Calculated properties

## trigonal Ba2SH2 (space group P-3m1), at 1.5 GPa
DFT-HSE06 results
calculated direct band gap: 3.346 eV

## CaMoO4 (space group P4/nbm)
DFT-r2SCAN results
calculated direct band gap: 3.323 eV
observed: CaMoO4 (I41/a): band gap 4.76 eV (single crystal, optical absorption edge)

## trigonal Ga2AlP2As (space group P3m1)
DSH results
calculated direct band gap: 2.542 eV

## Cd3ZnS2Te2 (space group R3m)
DFT-r2SCAN results
calculated direct band gap: 0.538 eV

## cubic YInF6 (space group Fm-3m)
DFT-PBEsol results
calculated direct band gap: 5.984 eV

## SnSSe (space group Cc)
HSE12s results
calculated direct band gap: 2.568 eV

## Zn3Te2Cl2 (space group I213)
DFT-HSE06 results
calculated direct band gap: 2.537 eV
harmonic mean of the directional hole effective masses: 1.816 m₀

## antifluorite Li2Te, (001) biaxial strain, ε = -1.5%
DFT-HSE06 results
calculated direct band gap: 4.103 eV
E_strained − E_unstrained: 1.795 meV per atom
mean biaxial stress (tension positive): -0.858 GPa

## cubic Sr2RuH6 (space group Fm-3m), (001) biaxial strain, ε = +1%
DFT-PBEsol results
calculated direct band gap: 2.183 eV

## tetragonal BeGaAlTe4 (space group I-4), biaxially strained by +1.6% in the (001) plane, cell otherwise fixed
HISS+SOC results
calculated direct band gap: 2.436 eV
E_strained − E_unstrained: 4.114 meV per atom
mean biaxial stress (tension positive): 1.387 GPa

## rhombohedral BiInSb2Se6 (space group R3m)
HSE06+D3(BJ) results
calculated direct band gap: 0.671 eV

## HIrS2 (space group R3m)
DFT-PBEsol results
calculated direct band gap: 1.364 eV

## orthorhombic YGaAl3N5 (space group Imm2), (100) biaxial strain, ε = +1%
DFT-HSE06 results
calculated direct band gap: 3.217 eV

## orthorhombic SrCa3Te2S2 (space group Cmmm), (001) biaxial strain, ε = -0.75%
AK13 results
calculated direct band gap: 3.023 eV

## cinnabar-type HgSe (space group P3221), -1.5% biaxial strain in the (11-20) plane
DD-r2SCANH results
calculated direct band gap: 1.543 eV
observed: unstrained HgSe (F-43m): band gap 0.0 eV (zero-gap material)

## tetragonal Ag2ZnO4 (space group I4_1/a)
GW (G₀W₀@r2SCAN) results
calculated direct band gap: 1.935 eV

## hexagonal BI3 (space group P6_3/m), at 2 GPa
HSE06+D3 results
calculated direct band gap: 3.474 eV

## CdSiP2 (space group I-42d), -0.5% biaxial strain in the (001) plane
DFT-HSE06 results
calculated direct band gap: 2.083 eV
observed: unstrained CdSiP2 (chalcopyrite, I-42d): smallest direct gap 2.75 eV (300 K, A, B, C transitions unresolved, electroreflectance)

## monoclinic In2GaP2As (space group Cm), at the lattice parameters of In2GaP2Sb
DFT-HSE06 results
calculated direct band gap: 0.691 eV

## monoclinic BiNbO4 (space group C2), at the lattice parameters of BiVO4
DFT-HSE06 results
calculated direct band gap: 4.835 eV
optical transition energy (median): 8.918 eV
observed: unstrained BiNbO4 (P-1): band gap 3.36 eV (powder, diffuse reflectance)

## tetragonal Bi2O2Se (space group I4/mmm)
HISS results
calculated direct band gap: 2.575 eV

## monoclinic Na2CaHfTe4 (space group P2/m)
optB88-vdW results
calculated direct band gap: 0.270 eV

## orthorhombic Ba2TiPbO6 (space group Amm2)
DD-PBE0 results
calculated direct band gap: 2.591 eV

## InNbO4 (space group Cmcm)
DFT-HSE06 results
calculated direct band gap: 5.289 eV